First-principles data

MACE-MPA-0 (machine-learned potential) run on Ni3Sb (space group P63/mmc) finished: energy of formation = -0.13 eV/atom; vs measured: Ni3Sb (δ, Pmmn): formation enthalpy -75.3 kJ/mol
r2SCAN+D3(BJ)-ATM run on HfYN2 (space group R-3m) finished: energy of formation = -2.05 eV/atom
vdW-DF-C09 run on MoVSi4 (space group C2/m) (remark: doubtful: it includes the strain energy of another functional's geometry) finished: energy of formation = -0.52 eV/atom
TM run on Al2CoMo (space group P4/mmm) (remark: not the ground state; doubtful) finished: energy of formation = -0.20 eV/atom
DFT (r2SCAN) run on AlCsTe2 (space group C2/c) finished: energy of formation = -1.02 eV/atom
DFT-PBEsol run on AgTlTe (space group P4/nmm) finished: energy of formation = -0.15 eV/atom; vs measured: AgTlTe (Pnma): formation enthalpy -62.8 kJ/mol (298 K, EMF)
DFT (LDA) run on Al5InAs4P2 (space group P3m1) (remark: doubtful: it includes the strain energy of another functional's geometry) finished: energy of formation = -0.46 eV/atom
r2SCAN+SOC run on Au2Mg2Sr2SiGe3 (space group C2) finished: energy of formation = -0.58 eV/atom